Simulation summary

DFT-PBEsol gives Ca3WO6 [R-3] (at 16 GPa) (remark: without LO-TO splitting) a top zone-centre optical mode of 867 cm^-1. When Ca3WO6 (P21/c) at ambient pressure is measured, the highest zone-centre phonon is 811 cm⁻¹ (powder, Raman).
DFT-PBEsol predicts that cubic ZnSe (remark: without LO-TO splitting) has a top zone-centre optical mode of 211 cm^-1. As measured, it has a highest zone-centre phonon of 205 cm⁻¹ (zinc blende, powder, 300 K, Raman scattering).
DFT (LDA) predicts that NaAgSe [P4/nmm] (+1.5% biaxial strain in the (001) plane) (remark: without LO-TO splitting) has a top zone-centre optical mode of 182 cm^-1.
MACE-MPA-0 (machine-learned potential) gives Bi2RuAlO6 [R-3] (remark: without LO-TO splitting) a top zone-centre optical mode of 578 cm^-1.
PET-OMAD-S (machine-learned potential) gives a nanosheet of Sb2SeTe2 (remark: without LO-TO splitting) a top zone-centre optical mode of 190 cm^-1.
PET-OMat-S (machine-learned potential) predicts that HTiS2 [Cmcm] (remark: without LO-TO splitting) has a top zone-centre optical mode of 1057 cm^-1.
PET-OMat-S (machine-learned potential) gives ScPb2TaO6 [Amm2] (biaxially strained by +2% in the (001) plane) (remark: without LO-TO splitting) a top zone-centre optical mode of 678 cm^-1. Experimentally, unstrained ScPb2TaO6 (Fm-3m) has a highest zone-centre phonon of 830 cm⁻¹ (Raman scattering).
MACE-MPA-0 (machine-learned potential) predicts that TiTaSe2Te2 [Pm] (remark: without LO-TO splitting) has a top zone-centre optical mode of 263 cm^-1.